DFT results

Heusler Pd2TiAl in Fm-3m / r2SCAN meta-GGA / E_f -0.77 eV per atom
LiCaN in Pnma / HSE06 hybrid DFT / calculated band-gap energy 2.43 eV
UPt3 in P63/mmc / r2SCAN meta-GGA / V/N 17.8 Å³/atom [measured: volume 17.62 Å³/atom (diffraction)]
MgCdGe2As4 in I-4 / r²SCAN+rVV10 / bulk modulus B0 63 GPa
GaV3O9 in C2/c / r²SCAN+U+rVV10 / shear modulus G 29 GPa / tensile modulus 70 GPa
ThCr2Si2-type SrCo2Si2 / r2SCAN meta-GGA / shear modulus G 68 GPa / tensile modulus 160 GPa
ScRu2 in P63/mmc / r2SCAN meta-GGA / density 8.48 g/cm³ / cohesive energy Ec 5.94 eV per atom / DOS(EF) 1.012 per eV per atom
Nb3Te2 in I4/mmm / r2SCAN meta-GGA / logarithmic moment ω_log of the Eliashberg spectral function at the r2SCAN level 14.2 meV / λL (clean limit, r2SCAN) 59 nm / ξ0 (clean limit, r2SCAN) 445 nm / relative spread of the superconducting gap Δk across the Fermi surface in r2SCAN 84 % / r2SCAN product λ⟨ω²⟩ of EPC constant and mean square phonon frequency 149 meV²